r2SCAN+rVV10 gives a two-dimensional (2D) nanosheet of ordered InTe0.5Se0.5 (space group #8) (1L nanosheet) (remark: doubtful: it includes the strain energy of another functional's geometry) an E_form of -0.5 eV atom⁻¹.
Experimentally, BaSi (Cmcm) has a formation enthalpy of -100 kJ/mol, or -0.519 eV per atom (give or take 0.03, by Knudsen effusion). SCAN gives BaSi (space group #63) (remark: doubtful: it includes the strain energy of another functional's geometry) an E_form of -0.5 eV atom⁻¹.
In experiments on S2Sn (P-3m1), the formation enthalpy is -167 kJ/mol (298 K). PBE+D3(BJ) gives 2H-S2Sn an E_form of -0.6 eV atom⁻¹.
DFT (PBE) gives a two-dimensional (2D) nanosheet of ordered W0.5Mo0.5O3 (space group #31) (1L nanosheet) (remark: doubtful: it includes the strain energy of another functional's geometry) an E_form of -2.0 eV atom⁻¹.
DFT (PBEsol) predicts that Fe2MnNi3 (space group #10) has an E_form of 0.0 eV atom⁻¹.
PET-OMAD-S (machine-learned potential) predicts that C2NPZr6 (space group #146) has an E_form of -1.0 eV atom⁻¹.
LAK gives Fe9In2GeC3 (space group P-3m1) (remark: doubtful: it includes the strain energy of another functional's geometry) an E_form of 0.5 eV atom⁻¹.
MACE-MPA-0 (machine-learned potential) gives CoNi3Si2 (space group #11) an E_form of -0.5 eV atom⁻¹.
PET-MAD-S 1.6 (machine-learned potential) gives GaTh2 (space group #140) an E_form of -0.5 eV atom⁻¹.
AM05 predicts that TiCrN2 (space group P-6) (remark: doubtful: it includes the strain energy of another functional's geometry) has an E_form of -1.1 eV atom⁻¹.
revPBE predicts that CMoNTa (space group #156) (remark: doubtful: it includes the strain energy of another functional's geometry) has an E_form of -0.4 eV atom⁻¹.
r2SCAN+rVV10 gives a sheet of GeBiSbSe4 (space group R3m) (1 layer) an E_form of -0.2 eV atom⁻¹.
PBE+D3(BJ) predicts that MoS3SeW (space group #8) has an E_form of -0.9 eV atom⁻¹.
DFT (PBEsol) gives O4ScTa (space group #7) an E_form of -3.3 eV atom⁻¹.
MACE-MPA-0 (machine-learned potential) predicts that CN2NbTa2 (space group #38) has an E_form of -0.7 eV atom⁻¹.
DFT (PBEsol) predicts that AlAsIn3P3 (space group #39) has an E_form of -0.3 eV atom⁻¹.
MACE-MPA-0 (machine-learned potential) predicts that Ag6ScZr (space group #187) has an E_form of -0.1 eV atom⁻¹.
PBE+D3(BJ) gives a sheet of Hf4ZrS10 (space group C2/m) (1 layer) an E_form of -1.6 eV atom⁻¹.
MACE-MPA-0 (machine-learned potential) predicts that CoCu3 (space group #63) has an E_form of 0.1 eV atom⁻¹.
r2SCAN+D3(BJ) predicts that ordered Ga0.75Al0.25As (space group #6) (remark: doubtful: it includes the strain energy of another functional's geometry) has an E_form of -0.5 eV atom⁻¹.
revPBE gives a two-dimensional (2D) nanosheet of GeP an E_form of 0.0 eV atom⁻¹.
DFT (LDA) gives Br2Cl3F5Na8Tl2 (space group #6) (remark: doubtful: it includes the strain energy of another functional's geometry) an E_form of -2.1 eV atom⁻¹.
PET-OMat-S (machine-learned potential) gives Co2NiSi6 (space group I4/mmm) an E_form of -0.4 eV atom⁻¹.
rSCAN gives Ti4PdPt3Sn2Si2 (space group Cmm2) an E_form of -0.9 eV atom⁻¹.
DFT (PBE) gives Co2Fe3Ni (space group #123) an E_form of 0.0 eV atom⁻¹.
PET-OMAD-S (machine-learned potential) predicts that ordered GaP0.5As0.5 (space group #156) has an E_form of -0.3 eV atom⁻¹.
In experiments on O2Te (P43212), the formation enthalpy is -77.58 kcal/mol (291 K). MACE-MPA-0 (machine-learned potential) predicts that alpha-O2Te has an E_form of -1.2 eV atom⁻¹.
PET-OMat-S (machine-learned potential) predicts that AgCo2Ni (space group #156) has an E_form of 0.3 eV atom⁻¹.
DFT (PBEsol) predicts that Ti2GeSi3 (space group C2) has an E_form of -0.6 eV atom⁻¹.
Experimentally, AgTi2 (I4/mmm) has a formation enthalpy of -6.901 kJ/mol (powder, direct synthesis calorimetry). PET-OMat-S (machine-learned potential) predicts that AgTi2 (space group #139) has an E_form of -0.1 eV atom⁻¹.
When Cu2NiSn (alloy, Fm-3m) is measured, the formation enthalpy is -56.39 kJ/mol (298 K, tin solution drop calorimetry). DFT (PBE) predicts that Cu2NiSn (space group #40) has an E_form of -0.1 eV atom⁻¹.
r2SCAN+rVV10 predicts that a sheet of GeSb2SeTe3 (space group R3m) (1 layer) (remark: doubtful: it includes the strain energy of another functional's geometry) has an E_form of -0.1 eV atom⁻¹.